Simulation summary

According to r²SCAN+rVV10, Li3Mn(CN2)N [P4/nmm] has a magnetic moment per atom of 0.00 μB/atom. At the r²SCAN+rVV10 level, CuSi2O5 [Imm2] shows a magnetic moment per atom of 0.00 μB/atom. At the r²SCAN+rVV10 level, KCrCl3 [P2_1/c] shows a magnetic moment per atom of 0.00 μB/atom. At the HSEsol level, MgBeSiC2 [P2/m] shows a magnetic moment per atom of 0.00 μB/atom. At the HSEsol level, defect chalcopyrite CdAl2Te4 shows a magnetic moment per atom of 0.00 μB/atom. According to PBE, FeTa3O2 [Cmcm] has a magnetic moment per atom of 0.00 μB/atom. At the r2SCAN level, elpasolite K2LiAlH6 shows a magnetic moment per atom of 0.00 μB/atom. At the r2SCAN level, CuZnP [F-43m] shows a magnetic moment per atom of 0.00 μB/atom. At the r²SCAN+rVV10 level, Hf(SO4)(TeO3) [P3] shows a magnetic moment per atom of 0.00 μB/atom. According to r²SCAN+rVV10, K2PtAs2Se6 [P-3] has a magnetic moment per atom of 0.00 μB/atom. According to r²SCAN+rVV10, Hf3TeSe2S3 [Cc] has a magnetic moment per atom of 0.00 μB/atom. According to r²SCAN+rVV10, beryllium metaphosphate [Fdd2] has a magnetic moment per atom of 0.00 μB/atom. According to r2SCAN, CeFe8Co4 [I4/mmm] has a magnetic moment per atom of 2.11 μB/atom. At the PBE level, Sc3Cu4Sn4 [P-43m] shows a magnetic moment per atom of 0.00 μB/atom. According to PBE, TiMn2Pt [F-43m] has a magnetic moment per atom of 0.98 μB/atom. At the r2SCAN level, Cs3Rb4PdP2 [Cmcm] shows a magnetic moment per atom of 0.00 μB/atom. According to r2SCAN, Cu8In2S9 [P-3m1] has a magnetic moment per atom of 0.00 μB/atom. At the PBE level, orthorhombic perovskite EuVO3 shows a magnetic moment per atom of 0.00 μB/atom. According to r2SCAN, Sr2GaMoO6 [R-3] has a magnetic moment per atom of 0.10 μB/atom. According to r²SCAN+D4, TaAsF8 [P21/m] has a magnetic moment per atom of 0.00 μB/atom. According to r²SCAN+rVV10, Li2AgBiI6 [C2] has a magnetic moment per atom of 0.00 μB/atom. At the PBE level, PrNiGe2 [Cmcm] (remark: 4f moments left out) shows a magnetic moment per atom of 0.00 μB/atom. In the lab, PrNiGe2 (Cmcm) shows a saturation moment per atom of 0.6375 μB (along b, 5 K, SQUID magnetometry at 5 T along the easy b axis). According to r2SCAN, Li2NiN [P4/mmm] has a magnetic moment per atom of 0.00 μB/atom. According to r2SCAN, Zr2Al4C5 [R-3m] has a magnetic moment per atom of 0.00 μB/atom. According to r²SCAN+U, CsNi2OF5 [I-4m2] (remark: the magnetic order is undecided) has a magnetic moment per atom of 0.44 μB/atom. At the PBE level, Sc2Be15Al2 [R-3m] shows a magnetic moment per atom of 0.00 μB/atom. According to r²SCAN+rVV10, SrBi3 [Pm-3m] has a magnetic moment per atom of 0.00 μB/atom. According to r²SCAN+rVV10, vanadium oxydichloride [Imm2] has a magnetic moment per atom of 0.00 μB/atom. At the r2SCAN level, Li5FeN3 [Cc] shows a magnetic moment per atom of 0.00 μB/atom. According to HSE06+D3, Ir3PSe4 [Cc] has a magnetic moment per atom of 0.00 μB/atom. According to r²SCAN+U, AgMnFeO4 [P2/m] has a magnetic moment per atom of 0.00 μB/atom. According to r²SCANh, Cs2TiGe3O9 [P6_3/m] has a magnetic moment per atom of 0.00 μB/atom.